Calculated properties

At the PBE+U level, RbMnV2O7 in P2/c shows a maximum local spin moment of 3.880 Bohr magnetons.
At the GGA-PBE level, Hf2Ti2Ni4Si7 in I4/mmm shows a maximum local spin moment of 0.000 Bohr magnetons.
At the GGA-PBE level, the calcium chromium sulfide CaCr4S8 in R-3m, #166 (in the ferromagnetic phase) shows a maximum local spin moment of 2.689 Bohr magnetons.
At the GGA-PBE level, CaFeNbO6Pb in F-43m, #216 shows a maximum local spin moment of 3.966 Bohr magnetons, a density of electronic states g(E) within roughly 0.2 eV on either side of the Fermi level of 0.138 states/eV per atom and a spin polarization around the Fermi energy of 4.98 %.
According to GGA-PBE, the Y-Fe-Pd compound Y6Fe4Pd13 in Im-3m, #229 has a maximum local spin moment of 3.020 Bohr magnetons.
At the r²SCAN level, NiI2 in C2/m shows a maximum local spin moment of 1.411 Bohr magnetons. Experiment gives NiI2 (C2/m) an ordered moment of 1.6 μB (for Ni, 4.2 K).
At the vdW-DF level, BaNiF4 in Cmc21 (+0.75% uniaxial strain along [100]) shows a maximum local spin moment of 1.706 Bohr magnetons. In experiments on unstrained BaNiF4 (Cmc21), the ordered moment is 1.96 μB (for Ni, 4.2 K, powder neutron diffraction).
According to PBE+U, GdFe6Al6 in Immm has a maximum local spin moment of 7.000 Bohr magnetons.